Computed values

compound; symmetry; measured; method; bulk modulus [GPa]
C8H12Li2N2O13; P21/m; -; r2SCAN+rVV10; 30
Y-Mg-Zn-Ga compound YMgZnGa; F-43m, #216; -; DFT (r2SCAN); 65
scheelite-type YCrO4; -; bulk modulus = 151 GPa (powder, XRD in diamond-anvil cell); r2SCAN+U; 156
Sc-Zn-Sn compound ScZn2Sn; P4/mmm, #123; -; DFT (r2SCAN); 83
FeTeSe; P2/m, #10; -; DFT (r2SCAN); 48
MgTiMo(PO4)3; R3c, #161; -; r2SCAN+U; 129
barium lanthanum titanium oxide (Ba2LaTi2O7); I4/mmm, #139; -; r2SCAN+U; 136
Nb-W-Mo compound NbW2Mo3; Cmmm, #65; -; DFT (r2SCAN); 271